First-principles data

In3Ga2P3Sb2 in Imm2 was studied in r²SCAN, where its cell volume per atom equals 26.8 Å³ per atom. Within vdW-DF2, InB2N3 in P6_3/m (at 1 GPa) is found to have a cell volume per atom of 12.0 Å³ per atom. tin germanide (SnGe5) in P2_1/m (+0.5% biaxial strain in the (001) plane) was studied in GGA-PBEsol, where its cell volume per atom equals 24.9 Å³ per atom. Sn2P3O10 in Cm was studied in MACE-MPA-0 (machine-learned potential) (remark: doubtful: it relaxed to a cell whose proportions differ from the given one's by over 8%), where its cell volume per atom equals 15.6 Å³ per atom. In the lab, SnO2 (P42/mnm) shows a volume of 11.97 Å³/atom (diffraction). anatase-type SnO2 in I41/amd was studied in PET-OMAD-S+D3(BJ) (machine-learned potential), where its cell volume per atom equals 13.5 Å³ per atom. Pb5SnS5Se in Pm (-2% uniaxial strain along [100]) was studied in PET-MAD-S 1.6 (machine-learned potential), where its cell volume per atom equals 27.1 Å³ per atom. Within SevenNet-0 (machine-learned potential), magnesium zirconium titanium oxide (Mg2ZrTiO6) in R3 (+2% biaxial strain in the (11-20) plane) is found to have a cell volume per atom of 11.5 Å³ per atom. Within TM, quaternary Heusler CrFeCoGe in F-43m is found to have a cell volume per atom of 11.3 Å³ per atom. Within SevenNet-0 (machine-learned potential), intermetallic TiMoNi4Ag2 in P-4m2 is found to have a cell volume per atom of 13.7 Å³ per atom. As measured, YNbO4 (C2/c) has a volume of 12.22 Å³/atom (diffraction). tetragonal YNbO4 in I41/a was studied in GGA-PBEsol, where its cell volume per atom equals 12.0 Å³ per atom. Within r²SCAN, HZn2PS5 in P-1 is found to have a cell volume per atom of 20.5 Å³ per atom. In the lab, C22H24S2 (P-1) at ambient pressure shows a volume of 9.79 Å³/atom (300 K, diffraction). Within rVV10, C22H24S2 in P-1 (at 1.5 GPa) is found to have a cell volume per atom of 8.3 Å³ per atom.